Computed values

We ran PET-OMAD-S (machine-learned potential) on Ge2 Mo1 V2 in P4/mbm, No. 127 and found that its C44 is 103.6 GPa, its Poisson's ratio ν_H in the Hill approximation is 0.322, its longitudinal sound velocity v_l (polycrystalline) is 5.839 km/s, its shear sound speed (polycrystalline) is 2.994 km/s and its Θ_D (elastic) is 413.3 K.

When RbKGeF6 in P312 is calculated with DFT-PBEsol, the electron band mass is 0.65 m_e.

We ran PET-OMat-S (machine-learned potential) on Co2 Fe1 Pd2 Pt4 in Cm, No. 8 (remark: without LO-TO splitting) and found that its maximum zone-center phonon frequency (no LO-TO splitting) is 210 cm-1.

We ran PBEsol+D3 on wurtzite-derived Zn2PN3 (+2% biaxial strain in the (001) plane) and found that its theoretical direct band gap is 3.268 eV.

We ran DFT (r2SCAN) on Ag1 Al1 Cd2 S4 in Aem2, No. 39 (remark: doubtful) and found that its direction-averaged hole mass m_h (harmonic mean) is 0.840 m_e.

We ran DFT-PBEsol on Cu3Au-type PdCu3 (+2% uniaxial strain along [001]) and found that its electronic density of states near the Fermi level (within about 0.2 eV) is 0.382 states/eV per atom, its average v_F is 6.881 10⁵ m/s, its E_strained − E_unstrained is 1.531 meV/atom and its uniaxial stress (+ tensile, − compressive) is 2.129 GPa.

We ran BLYP on indium gallium zinc oxide in R3m, No. 160 (+3% biaxial strain in the (11-20) plane, other dimensions held) and found that its direction-averaged hole mass m_h (harmonic mean) is 0.794 m_e, its E_strained − E_unstrained is 20.93 meV/atom and its ⟨σ_∥⟩ (tension positive) is 8.196 GPa.

When As1 La8 P3 Sb4 in I4/mmm, No. 139 (on the lattice of Y8AsP3Sb4) is calculated with DFT (r2SCAN), the electronic density of states near the Fermi level (within about 0.4 eV) is 0.151 states/eV per atom.

We ran PBEsol+U on C2 Cu1 Tb1 in Amm2, No. 38 and found that its electronic density of states near the Fermi level (within about 0.2 eV) is 0.218 states/eV per atom, its average v_F is 5.434 10⁵ m/s, its spin polarisation near the Fermi level is -2.03 % and its highest spin moment of any atom is 5.940 μ_B.

When In1 Pd3 in Pm-3m, No. 221 (+0.8% uniaxial strain along [111]) is calculated with DFT-PBEsol, the theoretical band gap is 0.0 eV.

When As2 Fe1 Y6 in P-62m, No. 189 is calculated with DFT-PBEsol, the C44 is 50.37 GPa, the Poisson's ratio ν_H in the Hill approximation is 0.266, the longitudinal sound velocity v_l (polycrystalline) is 4.401 km/s, the shear sound speed (polycrystalline) is 2.485 km/s and the Θ_D (elastic) is 287.2 K.

When Al1 Ir1 Lu1 in P-62m, No. 189 is calculated with PET-OMat-S (machine-learned potential) (remark: without LO-TO splitting), the maximum zone-center phonon frequency (no LO-TO splitting) is 338 cm-1.

We ran hybrid DFT (HSE06) on SiO2 in Cc (+1.5% biaxial strain in the (001) plane) and found that its average volume per atom is 16 Å³ per atom. When unstrained SiO2 (Cc) is measured, the volume is 14.74 Å³/atom (diffraction).

When Ge5 Pb2 Sn1 in Pmm2, No. 25 is calculated with vdW-DF3-opt2, the theoretical band gap is 0.0 eV.

When Ca4 O10 Zr3 in I4/mmm, No. 139 (at 4 GPa) is calculated with PET-OMat-S (machine-learned potential), the average volume per atom is 14 Å³ per atom.

We ran DFT-PBEsol on Fe4 Re1 Ti1 in F-43m, No. 216 and found that its electronic density of states near the Fermi level (within about 0.2 eV) is 1.436 states/eV per atom, its spin polarisation near the Fermi level is 12.29 % and its highest spin moment of any atom is 1.111 μ_B.